First-principles data

When NbSCl₃ (Cm, #8) is calculated with r2SCAN+D4, the density is 3.01 g/cm³ and the energy above competing phases is 81 meV/atom. We ran r2SCAN+rVV10 on wurtzite MgSe (P63mc) and found that its lowest optical vibration at Γ is 59 cm⁻¹, its highest vibration at Γ, with the longitudinal shift is 347 cm⁻¹ and its mean frequency of the polar vibrations is 274 cm⁻¹. When MgZnO₂ (Pmc2₁, #26) is calculated with an optimally tuned hybrid (PBE-based), the tuned share of exact exchange at short range is 30.7 % and the spread of the Wannier function that it's tuned on is 0.89 Å². We ran r2SCAN+rVV10 on K₂Au₃ (Immm, #71) and found that its spin polarisation of the current, negative for the minority spin is 0.0 %, its root-mean-square Fermi velocity is 9.82 10⁵ m/s, its lowest plasma frequency of any direction is 2.50 eV, its resistivity times mean free path is 26.9 10⁻¹⁶ Ω m², its resistivity times mean free path, along the best axis is 20.5 10⁻¹⁶ Ω m² and its resistivity times mean free path, along the worst axis is 59.8 10⁻¹⁶ Ω m². When fluorite-type PtGa₂ (Fm3̄m, #225) is calculated with r2SCAN, from the optical spectrum, the plasma energy of the free electrons is 8.47 eV. When KSnSeCl (Pmn2₁, #31) is calculated with HSE, the computed least direct gap is 1.36 eV and the computed band gap with spin-orbit coupling is 1.31 eV. We ran GGA-PBEsol on ScNiGa₅ (P4/mmm, #123) and found that its phonon-limited resistivity at 300 K is 13.9 μΩ cm. We ran r²SCAN on KMo₃S₃ (P6₃/m, #176) and found that its width of the clear window above the lowest plasmon is 1.23 eV, its width of the hyperbolic range of photon energy is 0.49 eV, its chroma C* is 9, its lightness L* is 66, its redness a* is 0.00 and its yellowness b* is -9. When HoBi₂RhO₆ (R3, #146) is calculated with r²SCAN (remark: 4f moments left out), the net moment is 0.00 μB/atom. We ran PBEsol, harmonic on ThPtSn (F4̄3m, #216) (element: Sn) and found that its lowest optical phonon at Γ (negative if imaginary) by PBEsol is 113 cm⁻¹, its highest phonon at Γ without the LO shift by PBEsol is 143 cm⁻¹, its lowest phonon among the waves that double the cell (negative if imaginary) by PBEsol is 61 cm⁻¹, its most imaginary phonon (negative, or 0 if there is none) by PBEsol is 0 cm⁻¹, its top of the phonon spectrum by PBEsol is 160 cm⁻¹ and its mean phonon frequency by PBEsol is 106 cm⁻¹. When Zr6NiTe2 (P-62m) is calculated with GGA-PBEsol, the resistivity at 300 K of a square wire 8 nm wide is 20.9 μΩ cm. We ran HSE on Na6CdCl8 (Fm-3m) and found that its computed band gap is 5.60 eV. When Mo2CH (I41/amd) is calculated with GGA-PBEsol, the logarithmic mean energy of the phonons that couple is 25.9 meV, the London penetration depth without defects is 54 nm, the coherence length without defects is 30 nm, the spread of the superconducting gap over the Fermi surface is 43 % and the product of λ and the phonons' mean square energy is 1319 meV². We ran r²SCAN on NiBi₂Se (R3̄m, #166) and found that its density is 9.26 g/cm³, its energy above competing phases is 58 meV/atom, its cohesive energy is 3.08 eV/atom and its states at Fermi level is 0.34 per eV per atom. We ran r2SCAN+rVV10 on Cs₂TlSbI₆ (Fm3̄m, #225) and found that its density-of-states mass of the electrons is 0.82 mₑ, its electron mass in the lightest direction is 0.22 mₑ, its electron mass in the heaviest direction is 0.22 mₑ, its electrons' distance to the next band at their edge is 0.00 eV, its density-of-states mass of the holes is 0.08 mₑ and its hole mass in the lightest direction is 0.09 mₑ. We ran r²SCAN on SrOs2O6 (P-31m) and found that its energy of formation is -1.67 eV/atom. We ran anisotropic Eliashberg theory in PBEsol on HfZr2N3 (R-3m) and found that its superconducting temperature by anisotropic Eliashberg theory is 3.3 K. We ran r2SCAN+U+rVV10 on MnPtBr₆ (R3̄, #148) and found that its largest atomic moment is 4.52 μB, its magnetisation is 0.00 T and its lead of parallel spins over the best other order is -7 meV per magnetic atom. We ran PBE with spin-orbit coupling, by independent particles and with the shift to HSE06's gap, at 589 nm on Pb(SCN)Cl (P1̄, #2) (gap: HSE06, wavelength: 589, thickness: 500) and found that its refractive index at 589 nm, if that lies below the direct gap with spin-orbit coupling is 2.44 and its birefringence at 589 nm, if that lies below the direct gap with spin-orbit coupling is 0.748. We ran r2SCAN+rVV10 on Na₄In₂PbSn (Pmmm, #47) and found that its net moment is 0.00 μB/atom. When Li2S2 (P63/mmc) is calculated with r2SCAN+rVV10, the energy of formation is -1.08 eV/atom. We ran HSE on Rb₂CdGeO₄ (I4̄, #82) and found that its computed least direct gap is 4.07 eV. When CaCl2-type CaBr2 (Pnnm) is calculated with r²SCAN, the volume is 33.0 Å³/atom. As measured, it has a volume of 32.74 Å³/atom (diffraction). When YSBr (Pnma, #62) is calculated with r²SCAN, the computed band gap is 3.29 eV. We ran r²SCAN on KMgSb (P4/nmm, #129) and found that its volume is 31.9 Å³/atom. When it is measured, the volume is 31.65 Å³/atom (diffraction). When Ba2HgGe2 (Cmmm) is calculated with r2SCAN, from the optical spectrum, the plasma energy of the free electrons is 3.50 eV. We ran r2SCAN+rVV10, without spin-orbit coupling, averaged at 300 K on CaMg3Ni2H8 (C2/c) and found that its mean hole mass is 1.45 mₑ. When ZrTl (P4/mmm, #123) is calculated with r²SCAN, the net moment is 0.00 μB/atom. When Nb5Te4 (I4/m) (no spin) is calculated with r²SCAN, the energy of formation is -0.46 eV/atom. When HfTiO₄ (Cmm2, #35) is calculated with r²SCAN, the static permittivity is 34.0. When HfTiO4 (phase not stated) is measured, the static permittivity is 34.6 (ceramic, furnace-cooled (low) form). We ran r2SCAN+rVV10, for the best-conducting or the mean polarisation on Cu₂NiSn (F4̄3m, #216) and found that its energy of the lowest plasmon for the best-conducting or the mean polarisation is 13.92 eV. When Li₂Ba₃Au₄ (I4/mmm, #139) is calculated with r²SCAN, the volume is 27.2 Å³/atom.